compound  space group  case  method  remark  result
BaNiAs (barium nickel arsenide)  #14  (100) surface, no spin  r²SCAN  -  surface formation energy 0.6 J/m2
ZnNiF6 (zinc nickel fluoride)  #163  -  r2SCAN+rVV10  -  formation enthalpy -2.0 eV/atom
Rh-Zn-Ga compound RhZnGa  #43  -  PBE  -  ρ 9.22 g/cm³; energy relative to competing phases 6 meV/atom; cohesive energy (E_coh) 3.63 eV/atom; electronic DOS g(EF) 0.21 per eV per atom
V2B3  Cmcm  -  r²SCAN  -  average surface energy of the equilibrium crystal shape 2.93 J/m2; Wulff shape flatness 1.08; elongation of the crystal's equilibrium form 1.1; equilibrium morphology sphericity 0.89; formation energy of a 5 nm nanoparticle -0.646 eV/atom
Ca-Pd-Bi compound CaPd6Bi  #225  -  r²SCAN  -  magnetic moment per atom 0.0 Bohr magnetons per atom
Pb7CuI16  C2/m  -  rev-vdW-DF2  -  average volume per atom 41 Å3/atom
Ru4B5  P63/mmc  -  r²SCAN  -  magnetic moment per atom 0.0 Bohr magnetons per atom
Cu2HfI6 (copper hafnium iodide)  #5  -  r2SCAN+rVV10  -  average volume per atom 33 Å3/atom
B6Cs2O12Th  #148  -  r2SCAN+rVV10  -  formation enthalpy -2.8 eV/atom
N2OTaY  #9  -  HSE06  -  magnetic moment per atom 0.0 Bohr magnetons per atom
K3NaMo2O8 (potassium sodium molybdenum oxide)  #15  -  r²SCAN  -  self-trapped hole level depth 3.44 eV; hole self-trapping energy 1.02 eV
Pt/Os(0001) overlayer system at 150 °C with −1% applied strain  -  -  RPBE harmonic vibrations  -  metal–adsorbate stretching frequency of CO adsorbed atop 457 cm^-1; atop CO C-O stretch 2070 cm^-1
wurtzite MgS  #186  -  a hybrid's calculation of manganese's light (HSE06 ΔSCF on r2SCAN+U's structure, scaled to measurement)  -  luminescence energy of divalent manganese 2.22 eV
Hf-Ir-Pt compound Hf2IrPt5  #189  (21-30) surface  r²SCAN  -  surface formation energy 2.3 J/m2
Sc-Pt-Hg compound Sc2Pt2Hg  #99  -  r²SCAN  -  formation enthalpy -1.0 eV/atom
BaRh2Si2  I4/mmm  -  r²SCAN  -  average volume per atom 21 Å3/atom
HoRhIrSi2 (holmium rhodium iridium silicide)  #129  -  PBEsol  -  formation enthalpy -1.1 eV/atom
Ni-Ta-Ga compound Ni2TaGa  #225  -  r²SCAN  -  ρ 11.77 g/cm³; cohesive energy (E_coh) 5.39 eV/atom; electronic DOS g(EF) 0.48 per eV per atom
Ba-Th-Au compound BaTh2Au2  #139  (001) surface, another cut  r²SCAN  -  surface formation energy 0.9 J/m2
Ir-In-Sn compound IrInSn  #129  -  r²SCAN  -  formation enthalpy -0.3 eV/atom
CO5Sr3  #62  -  r²SCAN  -  computed energy gap 5.0 eV
Ge with 40% Si, doped with 10^19.33 cm⁻³ Ga, grown at 900 °C  -  -  HSE (25% exact exchange in Si, 33% in Ge) defect energies in mass action  -  log₁₀ of the valence-band hole concentration in cm⁻³ 19.33; log₁₀(solubility/cm⁻³) 20.40; chemical-potential supersaturation -0.544 eV
Si: the Si(001) surface with 1 N and 1 H added, and 3 Si removed, structure d03ab0  -  -  Ours   (PBEsol)  -  energy relative to the starting structure -1.63 eV
ThRu3B2 (thorium ruthenium boride)  #191  H_i  r²SCAN  -  H binding energy (one added atom) -0.11 eV; relaxation volume of one H interstitial 3.2 Å^3; change in total magnetic moment of the cell on adding one H atom 0.00 Bohr magnetons
ZnTe containing 10^18.3 Cu atoms/cm³, grown at 1000 °C and anion richness 1 (0 = anion-poor, 1 = anion-rich)  -  -  VASP (PBEsol with hybrid band edges)  in holes, at the solubility limit  log₁₀(doping limit/cm⁻³) 19.25
NaCaLaCl6 (sodium calcium lanthanum chloride)  #143  -  r²SCAN  -  average volume per atom 24 Å3/atom
40% AlAs-alloyed GaAs:Mg (N_Mg = 10^18.3 cm⁻³, T_growth = 850 °C, anion share = 0.7)  -  -  HSE (33% exact exchange) with PBEsol spin-orbit shift  -  acceptor ionisation energy 0.0418 eV
Th-Os compound Th2Os  #191  -  r2SCAN+rVV10  -  magnetic moment per atom 0.0 Bohr magnetons per atom
Pd3SnH (palladium tin hydride)  #221  -  r2SCAN+rVV10  -  average volume per atom 13 Å3/atom
C5H3O4  #14  -  r²SCAN  -  formation enthalpy -0.7 eV/atom
SmNi2Sn2  P4/nmm  -  r²SCAN  -  average volume per atom 19 Å3/atom
Ba-La-Cu compound BaLaCu4  #191  -  r²SCAN  -  average volume per atom 23 Å3/atom